formula; space group; case; functional; remark; calculated largest spacing between adjacent energy levels near the Fermi level [eV]; calculated energy gap between occupied and unoccupied states [eV]; lab value
ZnO; F-43m; -; LDA; -; 0.676; 0.676; band gap = 3.27 eV (zinc blende)
Ba2MgB2S6; C2/m; neutral Ba interstitial, 33-atom cell; r²SCANh; -; 2.888; 2.888; -
PtSe; P42/m; neutral antisite selenium on the platinum sublattice (Se(Pt)) (site 1 of 3), simulation box of 32 atoms; HSE06; -; 0.290; 0.143; -
WMo3S4Se4; Pmm2; neutral selenium vacancy (V(Se)) (next to 2 Mo and 1 W), simulation box of 24 atoms; r²SCAN50; -; 2.616; 2.616; -
chalcopyrite copper gallium telluride; I-42d; -; BEEF-vdW; -; 0.398; 0.398; band gap = 1.23 eV (chalcopyrite)
CaSc2O4; Cmcm; -; r²SCAN+rVV10; -; 3.284; 3.284; -
åkermanite (dicalcium magnesium disilicate); -; -; HSE06; -; 6.264; 6.264; optical gap = 7.0 eV (roughly, between 10 K and room temperature, from the excitation spectra of Eu²⁺)
MgH6Cu3O6Cl2; P-3m1; -; r2SCAN; -; 1.301; 1.301; -
MgCd3Zn2O6; Pm; Al substituting for Zn (site 1 of 2), 1 in 4; HSE06; -; 1.308; 0.000; -
ordered WS1.5Se0.5; Pc; neutral tungsten interstitial (W(i)), simulation box of 48 atoms; GFN1-xTB (tight binding); doubtful: it relaxed to a cell whose proportions differ from the given one's by over 8%; 0.454; 0.428; -
beryllium oxide (BeO); Pm-3n; neutral beryllium vacancy (V(Be)), simulation box of 48 atoms; mTASK; -; 6.972; 1.121; undoped BeO (wurtzite, P63mc): band gap = 10.6 eV
Cu3GaAl2Se6; C2; -; r²SCAN+D3(BJ)-ATM; -; 1.181; 1.181; -